Simulation summary

Compound  Space group  Case  Method  Result  observed
Na₂In₂GeS₆  I4̄2d  -  r2SCAN+rVV10  computed minimum direct band gap 2.78 eV  Na2In2GeS6 (Cc): band gap 3.17 eV (powder, 298 K, UV-vis diffuse reflectance)
LaRh₂Zn₃ intermetallic  P6/mmm  -  DFT (r2SCAN)  magnetization M 0.00 Bohr magnetons per atom  -
sodium rhodium hydride (Na₂RhH₇)  Cmcm  -  DFT (r2SCAN)  H Bader charge -0.26 e  -
Li₂BeGeO₄  Pc  -  hybrid DFT (HSE06)  computed minimum direct band gap 6.63 eV  -
cesium vanadium iodide (CsVI₃)  P6₃/mmc  -  DFT (PBE)  ΔE_f -0.94 eV per atom  -
cesium manganese antimonide (CsMnSb)  P6₃/mmc  -  r2SCAN+rVV10  average volume per atom 38.0 A^3/atom  -
yttrium platinum arsenide (Y₆PtAs₂)  P6̄2m  -  DFT (r2SCAN)  theoretical density 6.40 g/cm3; cohesion energy 5.06 eV per atom; density of states at the Fermi level 0.557 per eV per atom  -
mercury nickel palladium sulfide (Hg₂NiPd₃S₆)  P3̄m1  -  r2SCAN+rVV10  average volume per atom 18.0 A^3/atom  -
K3Mn2F7  I4/mmm  transition: Néel  r2SCAN+U fit to orders, mean field  T_N^MF (total-energy mapping) 106 K  -
rubidium manganese iron chloride (RbMnFeCl₆)  F4̄3m  -  r2SCAN+U+rVV10  magnetization M 0.00 Bohr magnetons per atom  -
Ca₂PdPt₂Be intermetallic  C2/m  -  DFT (PBEsol)  theoretical density 9.60 g/cm3; density of states at the Fermi level 0.27 per eV per atom  -
Bi2Sc2Hf3S12  C2/m  -  hybrid DFT (HSE06)  computed E_gap 2.09 eV  -